Calculated properties

## orthorhombic Na1 P2 S6 Sc1 [Fdd2, No. 43], Ge_P, 25% Ge-doped
MS0 results
remark: doubtful: the moment doesn't fit the electron count, so bands are partly filled on this k-mesh
computed largest energy gap near the Fermi level: 2.640 eV
computed HOMO-LUMO gap: 0.000 eV

## monoclinic As3 Ga5 N2 [C2, No. 5], neutral V_As (site 1 of 2), supercell size: 30 atoms
HSE results
computed largest energy gap near the Fermi level: 0.997 eV
computed HOMO-LUMO gap: 0.000 eV

## monoclinic La2 Lu1 O6 Y1 [P2₁/c, No. 14], Hf_Lu, substituted fraction x = 1/4
GGA-PBEsol results
computed largest energy gap near the Fermi level: 4.058 eV
computed HOMO-LUMO gap: 0.000 eV

## orthorhombic Cd1 Hg1 Te4 Zn2 [Pmm2, No. 25], neutral Zn_Cd, supercell size: 32 atoms
HSE results
computed largest energy gap near the Fermi level: 1.292 eV
computed HOMO-LUMO gap: 1.292 eV

## tetragonal Cl2 F1 Fe1 K1 [P4/mmm, No. 123], S_F, substituted fraction x = 1/6
PBE0 results
remark: doubtful
computed largest energy gap near the Fermi level: 2.493 eV

## hexagonal Mo1 N2 [P6̄m2, No. 187], W_Mo, substituted fraction x = 1/12
HSE results
computed largest energy gap near the Fermi level: 1.284 eV
computed HOMO-LUMO gap: 1.284 eV

## SmSeO3Cl [Pnma], Y substituting for Sm, 1 in 4
HSE results
remark: doubtful
computed largest energy gap near the Fermi level: 3.767 eV

## I6 In1 Y1, neutral V_Y in a sheet, supercell size: 32 atoms
HSE12s results
computed largest energy gap near the Fermi level: 1.501 eV
computed HOMO-LUMO gap: 1.501 eV
total spin moment per cell: 3 Bohr magnetons
largest local spin magnetic moment μ_spin: 0.386 Bohr magnetons

## monoclinic Cr1 Nb1 O6 Sr2 [C2/m, No. 12], S_O (5-fold site), substituted fraction x = 1/18
GW (G₀W₀@r2SCAN) results
remark: not the ground state
computed largest energy gap near the Fermi level: 2.519 eV
computed HOMO-LUMO gap: 2.519 eV
lab value: undoped Cr1 Nb1 O6 Sr2 (Fm-3m): band gap 2.36 eV (diffuse reflectance)

## trigonal In6 N1 P5 [P3m1, No. 156], Si_N, substituted fraction x = 1/4
r2SCANh results
remark: doubtful
computed largest energy gap near the Fermi level: 0.268 eV
computed HOMO-LUMO gap: 0.268 eV
total spin moment per cell: 1 Bohr magnetons

## Sc2MnTiO6 [R3]
HSEsol results
computed largest energy gap near the Fermi level: 3.503 eV
computed HOMO-LUMO gap: 3.503 eV
largest local spin magnetic moment μ_spin: 4.278 Bohr magnetons

## trigonal S3 Se1 Sn1 Zr1 [P3m1, No. 156], Pb_Sn (site 1 of 2), substituted fraction x = 1/6
r²SCAN results
computed largest energy gap near the Fermi level: 0.474 eV
computed HOMO-LUMO gap: 0.474 eV